Computed values

Q: What does MS2 give for o-Fe$_{7}$C$_{3}$ (Pnma, #62)?
A: The formation energy is 0.2 eV per atom.

Q: What does vdW-DF3-opt2 give for CdI2-type VCl2 (P-3m1) (remark: in its own antiferromagnetic order)?
A: The net magnetic moment is 0.0 μB per atom.

Q: What does optB88-vdW give for L21 Pd$_{2}$TiIn?
A: The volume is 17 Å³ per atom.

In the lab, LaIr2 (Fd-3m) shows a = 7.694 Å (single crystal, single-crystal X-ray diffraction).
Q: What does rVV10 give for C15 LaIr$_{2}$?
A: The lattice constant a is 7.826 Å.

Task: estimate the r2SCAN+rVV10 result for orthorhombic RbTiO(PO$_{4}$) (Pna2$_{1}$, #33).
Answer: elastic constant C33 178 GPa, elastic constant C44 58.7 GPa and elastic constant C66 48.5 GPa

As measured, TiN (Fm-3m) has a bulk modulus of 325 GPa (cubic).
Q: What does revTPSS give for rock salt TiN (Fm$\bar{3}$m, #225)?
A: The bulk modulus is 292 GPa.

Task: estimate the PBEsol result for paraelectric SbSI.
Answer: isotropic shear modulus 11.2 GPa, isotropic Young's modulus 28.0 GPa, isotropic Poisson's ratio 0.246, elastic constant C11 28.8 GPa, elastic constant C12 10.0 GPa and elastic constant C13 7.2 GPa

When CaBr2 (Pnnm) is measured, a = 6.584, b = 6.871, c = 4.342 Å (diffraction, on the paper's own axes).
Q: What does PBEsol give for CaCl2-type CaBr$_{2}$?
A: The lattice constant a is 6.512 Å, the lattice constant b is 6.844 Å and the lattice constant c is 4.297 Å.